First-principles data

Crystal	Space group	System	Functional	Remark	Average volume per atom [Å3/atom]	measured
HgGaSe2	I4/mcm	at 6 GPa	r2SCAN	-	21.6	-
CaAuCd3	I4mm, #107	-	r2SCAN	-	23.9	-
Hf4CdGaN2	P-6m2	-	PBEsol	-	15.7	-
CaSi4O4	I4_1/amd, #141	-	MACE-MPA-0 (machine-learned potential)	-	20.5	-
TaSi2	Pnma, #62	-	MS0	-	15.1	TaSi2 (P6422): volume = 14.47 Å³/atom (diffraction)
CuB2SiO6	R-3, #148	-	r2SCAN	-	8.2	-
Hf3NbCN2	Imm2, #44	-	SOGGA11	-	13.3	-
MoIrSi	Pnma, #62	-	PET-OMat-S (machine-learned potential)	-	14.3	-
MgAl10O16	R3m	-1.6% uniaxial strain along [1-100]	r2SCAN	-	9.2	-
LaAu2CdGa2	P-3m1	-	PBEsol	-	20.5	-
C20H28Br2O4	P2_1/c, #14	pressurized to 2 GPa	CHGNet 0.3.0+D3(BJ) (machine-learned potential)	-	7.8	C20H28Br2O4 (P21/c) at ambient pressure: volume = 9.72 Å³/atom (100 K, diffraction)
Zr2PtS6	P-31m, #162	biaxial ε∥ = +1%, (0001) plane	LDA	-	20.7	-
CuScSe2	P3m1, #156	-	PET-OMAD-S+D3(BJ) (machine-learned potential)	-	19.4	-
ZnSn4Se5	R-3m	-	PET-OMat-S (machine-learned potential)	-	26.0	-
La2AsBi	P4/mmm, #123	-	HSE06	-	32.9	-
BaSrCrSnO6	F-43m, #216	biaxial ε∥ = -1.5%, (001) plane	PBEsol	-	12.3	-
Mn2Fe3Al4	P-3m1, #164	pressurized to 12 GPa	r2SCAN	-	12.0	-
CdTeMoO6	P-421m	+3% uniaxial strain along [110]	rVV10	-	14.6	unstrained CdTeMoO6 (P-421m): volume = 14.07 Å³/atom (293 K, diffraction)
HfZr3STe7	P3m1	-	r²SCAN+D3(BJ)	-	29.8	-
NaFeAlH6	P312, #149	biaxial ε∥ = +1.5%, (0001) plane	HSE06	-	9.2	-
RbAuS2	Cmcm, #63	-	TPSS	-	36.1	-
Rb2MnBr4	I4/mmm, #139	-	r2SCAN	not the ground state	34.7	-
In3Ga4AlSb8	Pm, #6	-	PET-OMAD-S (machine-learned potential)	-	30.8	-
NbFe6Ge4Si2	P6/mmm, #191	-	HSE06	doubtful: this method may have relaxed the cell to another structure than the given one	13.8	-
FeNiSb	P-62m, #189	-	MS-PBEl	not the ground state	15.1	-
CoPt7	Fm-3m, #225	ferromagnetic (001) planes stacked antiferromagnetically	PBEsol	-	14.6	-
Ti5In11	P4mm, #99	-	PET-OMAD-S (machine-learned potential)	-	20.0	-
Nb2Zr2Se7Te	Pm	-	r²SCAN+D3(BJ)	-	24.1	-
InAlAs2	P3m1, #156	-	r2SCAN	-	25.5	-
Sc2AsSb	P4/mmm, #123	-	PBEsol	-	22.2	-
alpha-Mg	-	-	LDA	-	21.7	volume = 23.24 Å³/atom (diffraction)
PuGe2	P6/mmm, #191	-	PBEsol	not the ground state	20.2	PuGe2 (I41/amd): volume = 19.36 Å³/atom (diffraction)